Computed values

We ran DD-RSH-CAM with spin-orbit coupling on Rb₂In₂(Te₄O₁₀)(TeO₃)₂ (P1̄) (r2SCAN-optimized structure) and found that its theoretical lowest direct bandgap is 5.82 eV.
When cubic BaF2 (Fm-3m) is calculated with AM05, the theoretical lowest direct bandgap is 7.06 eV. Measurements on it find a smallest direct gap of 11.0 eV (far-UV reflectance).
We ran HSE06+D3 on Bi₃O₄Cl (C2/c) and found that its theoretical lowest direct bandgap is 3.58 eV.
When Ba₅(BO₃)₃F (Pnma) is calculated with r²SCAN0, the theoretical lowest direct bandgap is 6.71 eV. Measurements on it find an optical gap of 5.42 eV (orthorhombic, Sr5(BO3)3F type, single crystal, 80 K, optical absorption).
When SrB6 (Pm-3m) is calculated with HSE06+D3, the theoretical lowest direct bandgap is 0.35 eV. When it is measured, the band gap is 1.0 eV (cubic hexaboride (CaB6 type), 20 K, ARPES).
When reedmergnerite (NaSi₃BO₈) is calculated with HSE06+D3, the theoretical lowest direct bandgap is 7.42 eV.
When Cs2CdSn3Se8 (P212121) is calculated with r2SCAN meta-GGA, the theoretical lowest direct bandgap is 1.72 eV. In experiments on it, the band gap is 2.16 eV (orthorhombic).
When CdCl2-type manganese(II) chloride is calculated with B3LYP (remark: it relaxed far from the starting structure), the theoretical lowest direct bandgap is 5.23 eV.
When CaZn₂P₂ (P3̄m1) (r2SCAN-optimized structure) is calculated with HSE06 hybrid DFT, the theoretical lowest direct bandgap is 1.94 eV.
We ran HSE06 with spin-orbit coupling on CsYZnSe3 (Cmcm) (on the r2SCAN+rVV10 structure) and found that its theoretical lowest direct bandgap is 3.02 eV. When it is measured, the band gap is 2.41 eV ((010) face, optical).
When Ba₅In₄Te₄S₇ (Imm2) (r2SCAN+rVV10 optimized structure) is calculated with r²SCANh, the theoretical lowest direct bandgap is 2.19 eV. Measurements on it find a band gap of 2.13 eV (optical absorption edge).
We ran mBJ on RbCuZrS3 (Cmcm) (on the r2SCAN structure) and found that its theoretical lowest direct bandgap is 0.91 eV. Experimentally, RbCuZrS3 (Cmcm) has a band gap of 1.44 eV (diffuse reflectance).
We ran HSE06 hybrid DFT on BaHgS₂ (Pmc2₁) (r2SCAN+rVV10 optimized structure) and found that its theoretical lowest direct bandgap is 2.04 eV.
When bismuth telluroiodide (P3m1) is calculated with r²SCAN0, the theoretical lowest direct bandgap is 2.64 eV. As measured, BiTeI (P-3m1) has a band gap of 0.38 eV.
When thallium tetrathiophosphate (Pnma) is calculated with DFT-LDA, the theoretical lowest direct bandgap is 1.56 eV. Experiment gives it a band gap of 2.0 eV (from S K emission and absorption edges, error 0.2 eV, X-ray emission and absorption).
We ran BEEF-vdW on wurtzite CdSe (P63mc) and found that its theoretical lowest direct bandgap is 0.54 eV. Experimentally, it has a band gap of 1.75 eV (298 K).
We ran G0W0@HSE06 on chromia (R3̄c) (lattice parameters and atomic positions from r2SCAN+U) and found that its theoretical lowest direct bandgap is 4.95 eV. Measurements on Cr2O3 (corundum, R-3c) find a smallest direct gap of 3.2 eV (film, 300 K, UV-Vis-IR absorption).
When KY(TeO₃)₂ (Pnma) (r2SCAN-optimized structure) is calculated with r²SCAN0, the theoretical lowest direct bandgap is 5.19 eV.
We ran r²SCAN0 on Pb₃(B₃O₇)(NO₃) (Pnma) (r2SCAN-optimized structure) and found that its theoretical lowest direct bandgap is 5.52 eV.
When phenacite-type germanium nitride is calculated with r²SCAN0, the theoretical lowest direct bandgap is 4.99 eV.
When chalcopyrite AgFeSe₂ (r2SCAN-optimized structure) is calculated with G0W0@HSE06, the theoretical lowest direct bandgap is 2.02 eV.
When strontium zirconate (Pnma) is calculated with PBE0, the theoretical lowest direct bandgap is 6.13 eV.
We ran GGA-PBEsol on alpha-manganese molybdate and found that its theoretical lowest direct bandgap is 1.16 eV.
When chalcocyanite (copper sulfate) is calculated with r²SCAN+U, the theoretical lowest direct bandgap is 2.21 eV.